First-principles data

When tetragonal TaRhNi2 (P4/mmm) is calculated with r2SCAN+rVV10, the V/N is 12.7 Å^3/atom.

We ran r2SCAN meta-GGA on tetragonal In3Sn(100) (I4/mmm) (7.0-Å-thick slab) and found that its specific surface energy is 0.37 J m-2.

We ran HSE06 hybrid DFT on tetragonal FeIr4ZnGa2 (P4/mmm) and found that its maximum atom-resolved spin moment is 3.653 Bohr magnetons.

When a (010) film of Ba3In2Bi4 (thickness ≈ 7 Å, indices referred to the ordered cell, Al substituted for the outermost In) is calculated with r2SCAN meta-GGA, the EA is 2.88 eV.

When tetragonal Ti3MoRh2 (P4/mmm) is calculated with r2SCAN meta-GGA, the electronic density of states near the Fermi level (within about 0.2 eV) is 0.636 states/eV per atom.

We ran r2SCAN+D3(BJ) on W substituting for Si in Cu2ZnSiS4 (Pmn21) (1 in 4) and found that its total spin moment ms of the cell is 2 Bohr magnetons and its maximum atom-resolved spin moment is 1.078 Bohr magnetons.

We ran DFT-LDA on orthorhombic Sn3SiSe6O2 (C222) and found that its electronic density of states near the Fermi level (within about 0.4 eV) is 0.318 states/eV per atom.

We ran OFR2 on orthorhombic Li2BeSi (Imm2) and found that its V/N is 11.8 Å^3/atom.

We ran DFT (PBEsol) on rhombohedral MnCo4Ga3 (R-3m) and found that its electronic density of states near the Fermi level (within about 0.4 eV) is 0.625 states/eV per atom, its spin polarization near EF is 32.81 % and its maximum atom-resolved spin moment is 2.912 Bohr magnetons.

When tetragonal Pt8Sn(001) (I4/mmm) (4.0-Å-thick slab) is calculated with r2SCAN meta-GGA, the specific surface energy is 1.82 J m-2.

We ran DFT-LDA on a sheet of VSnS2Se2 (Pm) (2 layers) and found that its electronic density of states near the Fermi level (within about 0.2 eV) is 0.509 states/eV per atom and its maximum atom-resolved spin moment is 0.805 Bohr magnetons.

When Si at the Mg position (SiMg) in ilmenite-type MgGeO3 (R-3) (on 1 of 8 sublattice sites) is calculated with DFT (PBEsol), the theoretical max. energy gap near EF is 2.736 eV and the theoretical E_LUMO − E_HOMO is 1.159 eV. Experimentally, undoped MgGeO3 (Pbca) has an optical gap of 5.68 eV (polycrystal, 295 K, diffuse reflectance).

We ran LAK on a neutral Cs vacancy (VCs) in tetragonal CsKMg2Sb2 (P4mm) (24-atom supercell, elemental reference states) (remark: doubtful: it includes the strain energy of another functional's geometry) and found that its formation energy E_f is 1.89 eV.

We ran DFT (PBEsol) on a neutral Ta vacancy (next to 12 Co, 3 Ta and 1 W) in Ta2NbWCo8 (P3m1) (36-atom cell, from the pure elements) and found that its formation energy E_f is 3.14 eV.

When a (10-10) film of Sc3Ga (about 11 Å thick, with magnesium in place of the outermost scandium) is calculated with r2SCAN meta-GGA, the electronic density of states near the Fermi level (within about 0.2 eV) is 0.976 states/eV per atom.

We ran DFT-LDA on P at the O position (PO) in orthorhombic MgHOF (Pnma) (on 1 of 8 sublattice sites) (remark: doubtful: the moment doesn't fit the electron count, so bands are partly filled on this k-mesh) and found that its total spin moment ms of the cell is 0.878 Bohr magnetons and its maximum atom-resolved spin moment is 0.565 Bohr magnetons.

When the (110) surface of V3Ir (Fm-3m) (6.3 Å film) is calculated with HISS+SOC, the E_vac − EF is 4.85 eV.

When the (110) surface of Hf2RuZn (P4/mmm) (11.4 Å film) is calculated with HSE06 hybrid DFT, the theoretical energy band gap is 0.00 eV.

We ran r2SCAN meta-GGA on a neutral Se vacancy (VSe) in tetragonal PbSn2SSe2 (I4/mmm) (supercell of 30 atoms) and found that its average nearest-neighbor outward relaxation at the defect site is -0.144 Å.

When Sb at the Te position (SbTe) (6-fold site) in orthorhombic BaCaMnTe3 (Cmcm) (on 1 of 18 sublattice sites) is calculated with r2SCAN+rVV10 (remark: not the ground state; doubtful: it includes the strain energy of another functional's geometry), the ΔE_sub is 1.83 eV.

When a sheet of NbOBr2 (P-1) (2 layers) is calculated with rev-vdW-DF2, the CBM effective mass is 0.65 m0.

We ran DFT (PBEsol) on triclinic BaVSn2F8(110) (P-1) (10.4-Å-thick slab) and found that its specific surface energy is 0.14 J m-2.

When neutral antisite Rh on the Co sublattice (RhCo) in tetragonal Rh2CoAl3 (P4/mmm) (24-atom supercell, elemental reference states) is calculated with DFT-LDA, the formation energy E_f is -0.81 eV.

We ran HSE06 hybrid DFT on hexagonal Nb3S4 (P6_3/m) and found that its electronic density of states near the Fermi level (within about 0.4 eV) is 0.286 states/eV per atom.

When tetragonal MgC2(100) (P4_2/mnm) (3.9-Å-thick slab) is calculated with HSE06 hybrid DFT, the specific surface energy is 1.05 J m-2.

We ran HSE06 hybrid DFT on triclinic SrCa3Rh(001) (P-1) (14.1-Å-thick slab) (remark: doubtful: it includes the strain energy of another functional's geometry) and found that its specific surface energy is 0.44 J m-2.

When a neutral As vacancy in In4P3As (P-4m2) (32-atom cell) is calculated with HSE06 hybrid DFT, the theoretical max. energy gap near EF is 0.924 eV and the theoretical E_LUMO − E_HOMO is 0.000 eV.

When trigonal Na2CdSTe(11-20) (P3m1) (4.6-Å-thick slab) is calculated with r2SCAN meta-GGA, the VBM depth below vacuum is 4.65 eV.

When a neutral Se vacancy (VSe) (site 3 of 3) in triclinic WMo3Se3Te5 (P1) (supercell of 24 atoms) is calculated with rVV10 (remark: doubtful: it relaxed to a cell whose proportions differ from the given one's by over 8%), the theoretical max. energy gap near EF is 0.343 eV and the theoretical E_LUMO − E_HOMO is 0.343 eV.

When orthorhombic Cd2Zn3S4Se(100) (Imm2) (7.9-Å-thick slab) is calculated with r2SCAN+rVV10 (remark: doubtful: it includes the strain energy of another functional's geometry), the specific surface energy is 0.57 J m-2.

When Lu at the Y position (LuY) (next to 3 S and 3 Se) in rhombohedral Y8CSe3S4 (R-3m) (on 1 of 16 sublattice sites) is calculated with v2-sregTM, the electronic density of states near the Fermi level (within about 0.4 eV) is 0.346 states/eV per atom.

We ran DFT (PBEsol) on Fe4Pt3Pd2 (C2/m) and found that its V/N is 13.6 Å^3/atom.